At the HISS level, cubic perovskite SrFeO3 in Pm-3m (+3% uniaxial strain along [001]) shows a net magnetization of 0.80 μB/atom. Experimentally, unstrained SrFeO3 (Pm-3m) has a saturation moment per atom of 0.7 μB (in a saturating field, 4 K, pulsed-field magnetization along [111]). At the EAM (force field) level, Ti3W4 in R3m (remark: without LO-TO splitting) shows a highest-frequency Γ mode without LO–TO splitting of 293 1/cm. According to optB86b-vdW, TlNi2Fe2 in R-3m has a net magnetization of 1.22 μB/atom. According to GGA-PBEsol, TiScS in P4/nmm has a softest optical mode frequency at q = 0 (negative if unstable) of 123.9 1/cm. At the HSE level, In3Sc in Fm-3m shows a density of states within about 0.2 eV of the Fermi energy of 0.599 states/eV per atom and a mean Fermi velocity ⟨vF⟩ of 8.099 10⁵ m/s. At the r²SCAN level, Sn2CGe in P63mc (-3.6% biaxial strain in the (10-10) plane) shows a softest optical mode frequency at q = 0 (negative if unstable) of 33.74 1/cm. According to HSE, GaInFeMn in Pmmm (-1% biaxial strain parallel to (010)) has a net magnetization of 1.67 μB/atom. According to LDA, ordered Sn0.25Si0.375Ge0.375 in Pm (uniaxial ε_[001] = +2%, ε⊥ = 0) has a strain energy Es of 3.934 meV/atom and a uniaxial stress (tension positive) of 2.630 GPa. According to r2SCAN+rVV10, InHg2AgSe3S in Cm has an E_f of -0.38 eV/atom. According to TM, IrLaAs2 in R-3m has a calculated band gap Eg of 0.00 eV. At the PET-OMat-S+D3(BJ) (machine-learned potential) level, Zn2BeSTe2 in P63mc (remark: without LO-TO splitting) shows a highest-frequency Γ mode without LO–TO splitting of 584 1/cm. At the GGA-PBEsol level, ordered Cs0.4Li0.6I in C2/m (4 GPa) shows an a of 15.74 Å, a b-axis length of 4.333 Å, a cell length c of 9.906 Å, a mass per unit volume of 4.985 g/cm3, an average nearest-neighbor distance of 2.814 Å and a smallest first-neighbour distance of lithium of 2.593 Å. As measured, Cs0.4Li0.6I (C2/m) has a = 16.668, b = 4.721, c = 10.987 Å (on the paper's own axes). According to GGA-PBEsol, Lu2BaS4 in Fd-3m has a cell volume per atom of 27.8 Å^3/atom. Experiment gives Lu2BaS4 (Pnma) a volume of 24.44 Å³/atom (293 K, diffraction). According to LDA, PdCo4Ni in P2/m (remark: doubtful: it includes the strain energy of another functional's geometry) has an E_f of 0.09 eV/atom. At the r²SCAN level, Sr3STe2 in P-3m1 shows an E_f of -2.15 eV/atom. At the rev-vdW-DF2 level, ScHBrI in R3m shows a directionally averaged hole effective mass (harmonic mean) of 0.844 m_0.